Ca2BiI (R-3m)
functional: DFT-LDA
electron band mass: 0.34 m₀

ZrTiSe2Te2 (P3m1)
functional: rVV10
remark: without LO-TO splitting
highest-frequency Γ mode without LO–TO splitting: 262 cm^-1

LiZrPdAl (F-43m)
functional: HSE
computed Eg^dir: 1.461 eV

CuAgHgSiTe4 (I-4)
functional: HSE
formation energy per atom: -0.2 eV/atom

Hg3ZnTe4 (Pm), -3.6% uniaxial strain along [100]
functional: Stillinger-Weber (force field)
strain-induced change in total energy: 6.369 meV per atom
tension-positive uniaxial stress: -1.724 GPa

LaCuSb (P-6m2)
functional: PET-MAD-S 1.6 (machine-learned potential)
formation energy per atom: -0.9 eV/atom

CaCoCu2 (R3m)
functional: SOGGA
magnetization M: 0.2 μ_B/atom

LiN3 (R-3m)
functional: GGA-PBEsol
static dielectric constant: 9

Ag2PbBr4 (C2/m)
functional: WC
formation energy per atom: -0.7 eV/atom

Na5CuO4 (C2/m)
functional: GGA-PBEsol
V/N: 14 A^3/atom

AgCu2Zn4 (I4/mmm)
functional: GGA-PBEsol
lowest optical phonon frequency at Γ (imaginary shown as negative): 47.38 cm^-1

baddeleyite-type TaNO, -2% biaxial strain in the (001) plane
functional: GGA-PBEsol
V/N: 10 A^3/atom
expt.: unstrained TaNO (P21/c): volume = 10.66 Å³/atom (diffraction)